| crystal | space group | system | method | remark | result | experiment |
|---|---|---|---|---|---|---|
| CuPt-ordered GaAlAs2 | R3m | at 0.5 GPa | DFT (r2SCAN) | without LO-TO splitting | highest-frequency Γ mode without LO–TO splitting 367 cm-1 | - |
| Ga3AlN3P | R3m, No. 160 | - | DFT (r2SCAN) | - | average electron effective mass 0.19 m_e | - |
| ordered Sn0.5Ge1.5C | P3m1, No. 156 | (0001) plane strained biaxially by +1.6%, remaining dimensions unchanged | PET-OMAD-S (machine-learned potential) | without LO-TO splitting | highest-frequency Γ mode without LO–TO splitting 638 cm-1 | - |
| rhombohedral BaTiO3 | R3m | -0.8% uniaxial strain along [1-100] | DFT (r2SCAN) | without LO-TO splitting | highest-frequency Γ mode without LO–TO splitting 527 cm-1 | unstrained BaTiO3 (R3m): highest zone-centre phonon = 522 cm⁻¹ (single crystal, Raman scattering) |
| ordered CaTiSn0.5Si0.5O5 | C2, No. 5 | biaxially strained by +1.5% in the (010) plane | r²SCAN+D3(BJ) | - | computed minimum direct band gap 3.218 eV | - |
| ZnSiO3 | Ibam | - | DFT (r2SCAN) | - | average volume per atom 14 Å³ per atom | ZnSiO3 (C2/c): volume = 11.05 Å³/atom (diffraction) |
| ordered Si0.5Ge0.5 | P-4m2, No. 115 | under uniaxial strain of +1% in the [100] direction | DFT (PBEsol) | - | strain energy per atom 0.937 meV per atom; longitudinal stress in uniaxial tension (+) or compression (−) 1.406 GPa | - |
| IrCo2AlGa2 intermetallic | I4mm, No. 107 | - | DFT (r2SCAN) | - | average volume per atom 12 Å³ per atom | - |
| CsK2F3 | P-3m1 | - | DFT (r2SCAN) | - | average volume per atom 21 Å³ per atom | - |
| SrInSn4 intermetallic | C2/m, No. 12 | - | optB88-vdW | - | DOS within ~0.4 eV of EF 0.429 states/eV per atom | - |
| tantalum iridium boride TaIr2B4 | Immm, No. 71 | fixed TaCo2B4 cell | DFT (PBEsol) | - | lowest optical phonon frequency at Γ (imaginary shown as negative) 139.0 cm-1 | - |
| Pd2Si | P4/nmm | - | DFT (PBEsol) | - | lowest optical phonon frequency at Γ (imaginary shown as negative) 72.62 cm-1; phonon-limited in-plane resistivity ρab at 300 K 18.88 μΩ-cm; c-axis ρe-ph at 300 K 21.69 μΩ-cm; λ 0.203; mean free path le of conduction electrons at 300 K 16.88 nm | Pd2Si (Fe2P type, P-62m): resistivity = 13.7 μΩ cm (single crystal, along c, 298 K); Pd2Si (P-62m): resistivity = 18.91 μΩ cm (single crystal, in the basal plane, 293 K) |